First-principles data

Sc5S7 (C2/m), (101) surface, ending in S over S, S and Sc
functional: r2SCAN
surface energy: 0.6 J m⁻²

Sr2BN2F (Pnma), Li substitutional on Sr, 4c site (0.18, 0.25, 0.52)
functional: r²SCAN with HSE06 band edges
remark: further charges may be stable
ε(0/-1) − E_v: 0.94 eV
E_c − ε(0/-1): 2.80 eV

Sr3(BO3)2 (R-3c), (10-11) surface, ending in O over SrBO
functional: r2SCAN
surface energy: 1.2 J m⁻²

10H-ZnS, Cu substitutional on Zn, Wyckoff position 2b at (1/3, 2/3, 0.4)
functional: r²SCAN with HSE06 band edges
number of unpaired electrons in the 0 charge state: 1
number of unpaired electrons in the -1 charge state: 0.00

3C-SiC (F-43m), carbon divacancy
functional: r2SCAN
association energy (positive if bound) for v_C^+2 + v_C^+2 ⇌ (v_C–v_C)^+4: -1.40 eV
association energy (positive if bound) for v_C^+1 + v_C^+2 ⇌ (v_C–v_C)^+3: -0.10 eV
association energy (positive if bound) for v_C^+1 + v_C^+1 ⇌ (v_C–v_C)^+2: 1.00 eV
association energy (positive if bound) for v_C^0 + v_C^+1 ⇌ (v_C–v_C)^+1: 1.54 eV
association energy (positive if bound) for v_C^0 + v_C^0 ⇌ (v_C–v_C)^0: 1.63 eV

LaGaOS2 (Pbcm), O on the S site, 4d site at (0.34, 0.51, 0.25)
functional: r²SCAN with HSE06 band edges
ε(0/-2) − E_v: 2.62 eV
E_c − ε(0/-2): 0.42 eV

β-Zr2N2S, (10-10) facet, terminated by half a plane of S, with ZrN beneath
functional: r2SCAN
surface energy: 1.3 J m⁻²

Ba3Sb4 (Fdd2), (101) surface, ending in Sb over Sb and Ba, from the bulk band edges
functional: HSE06
EA: 3.0 eV

Sr6SeS5 (C2/m), Fe on Sr's site, site 8j at 0.25 0.33 0.75, in the growth that favours it most
functional: r²SCAN+rVV10 with HSE06 band edges
defect formation energy at the valence band maximum (q = +3): 0.38 eV
defect formation energy at the valence band maximum (q = +2): 0.36 eV
defect formation energy at the valence band maximum (q = +1): 0.25 eV
defect formation energy at the valence band maximum (q = 0): 1.47 eV
defect formation energy at the valence band maximum (q = -1): 4.24 eV

alpha-P3N5 (C2/c)
functional: r2SCAN
volume per atom: 12 A^3/atom
expt.: P3N5 (Imm2): volume 9.25 Å³/atom (diffraction)

ordered ZnSe0.75S0.25 (P-43m), missing S atom, in the growth limit that most favours this defect
functional: r²SCAN with HSE06 band edges
remark: further charges may be stable
energy of defect formation with the Fermi level at the gap centre: 1.73 eV

MgMnV(PO4)2F2 (P-1), (01-1) facet, O-terminated, with Mg and F beneath
functional: r2SCAN
vacuum work function: 5.7 eV